compound  symmetry  case  method  result  measured
alpha-LiFeO2-type LiInO$_{2}$(110)  -  7.7 Å film  r²SCAN  electron affinity 3.57 eV  -
InGaN$_{2}$  R-3m  -  GGA-PBE  unit cell dimension a 3.177 angstrom; lattice parameter c 15.64 angstrom; ρ$_{calc}$ 7.744 g/cm3; mean nearest-neighbor separation 2.217 angstrom; shortest interatomic contact 2.182 angstrom  -
CoIr$_{2}$(001)  C2/c  6.5 Å film  r²SCAN  density of electronic states g(E) within roughly 0.2 eV on either side of the Fermi level 1.025 states/eV per atom; spin polarization around the Fermi energy -14.81 %  -
In$_{2}$AlGaSb$_{4}$  I-4  -  PET-OMAD-S (machine-learned potential)  bulk modulus K 45 GPa  -
CsRbSnIBr$_{5}$  Imm2  -  GGA-PBEsol  mean nearest-neighbour distance of Br 2.626 angstrom  -
L12 Pd3Fe  Pm-3m  -  GGA-PBE  magnetic moment 1.08 μ_B/atom  net moment = 1.1 μB/atom (reduced to 0 K, by magnetic induction measurements)
hexagonal ZnSe  -  -  PET-MAD-S 1.6+D3(BJ) (machine-learned potential)  V/N 22.4 Å³/atom  volume = 22.39 Å³/atom (diffraction)
Cd$_{2}$PI(11-20)  R3m  8.7 Å film  r²SCAN  electron affinity 3.71 eV  -
Ca4SiGe  P4/mmm  As substituting for Ge, 1 in 4  GGA-PBEsol  unit cell dimension a 5.010 angstrom; lattice parameter c 7.092 angstrom; average bond length at the dopant site (8 nearest neighbors) 3.115 angstrom; lattice volume change on a per-atom basis -1.060 %  -
Si$_{3}$CGe$_{2}$  Cm  point defect $\mathrm{Al_{Si}}$ (site 2 of 6), 1 in 18  PET-MAD-S 1.6 (machine-learned potential)  substitution energy -0.21 eV  -
IrCo3Ru2  P-3m1  (10-10) surface, 9.1 Å film  GGA-PBEsol  γ$_{surf}$ 2.85 J m⁻²  -
Fe2Co3Ga  P4/mmm  -  PET-OMat-S (machine-learned potential)  V/N 11.7 Å³/atom  -